Computed values

Experimentally, Au2O3 (Fdd2) has a volume of 12.95 Å³/atom (diffraction).
Q: What does SevenNet-0+D3(BJ) (machine-learned potential) give for Au2O3 in Fdd2?
A: The average volume per atom is 14 Å³/atom.

In experiments on PbTe (Fm-3m), the volume is 33.36 Å³/atom (120 K, diffraction).
Q: What does PET-MAD-S 1.6 (machine-learned potential) give for altaite (PbTe)?
A: The average volume per atom is 35 Å³/atom.

Q: What does PBE+D3(BJ) give for InGaSeTe in No. 156?
A: The average volume per atom is 30 Å³/atom.

Task: estimate the SevenNet-l3i5 (machine-learned potential) result for CdGePAs in No. 160.
Answer: average volume per atom 26 Å³/atom

Task: estimate the EAM (force field) result for Ti2TaCo6Al3 in Pmm2.
Answer: average volume per atom 14 Å³/atom

Q: What does MACE-MPA-0+D3(BJ) (machine-learned potential) give for ZrGe2SiO8 in No. 6?
A: The average volume per atom is 10 Å³/atom.

Q: What does PET-OMat-S (machine-learned potential) give for ZrNb3C2N2 in P3m1?
A: The average volume per atom is 11 Å³/atom.

Task: estimate the DFT (PBE) result for the zirconium tantalum carbide ZrTaC2 in No. 123.
Answer: average volume per atom 12 Å³/atom

As measured, TlPbI3 (Cmcm) has a volume of 40.81 Å³/atom (diffraction).
Q: What does r2SCAN meta-GGA give for the thallium lead iodide TlPbI3 in No. 63?
A: The average volume per atom is 42 Å³/atom.

Task: estimate the SevenNet-0 (machine-learned potential) result for the scandium zinc aluminum oxide ScZnAlO4 in No. 160.
Answer: average volume per atom 11 Å³/atom

Q: What does SevenNet-l3i5 (machine-learned potential) give for WMoSi4 in P4/mmm?
A: The average volume per atom is 14 Å³/atom.

Experimentally, VIr3 (Pm-3m) has a volume of 13.83 Å³/atom (diffraction).
Q: What does PET-MAD-S 1.6 (machine-learned potential) give for VIr3 in Pm-3m?
A: The average volume per atom is 14 Å³/atom.

Q: What does DFT (PBE) give for Hf2TiGeO8 in P2?
A: The average volume per atom is 13 Å³/atom.

Q: What does DFT (PBEsol) give for Pd3Ni in C2/c?
A: The average volume per atom is 14 Å³/atom.

Task: estimate the DFT (PBEsol) result for PdPtGe in Pm.
Answer: average volume per atom 15 Å³/atom

Q: What does PET-OMat-S (machine-learned potential) give for RbTiPBr2 in No. 187?
A: The average volume per atom is 30 Å³/atom.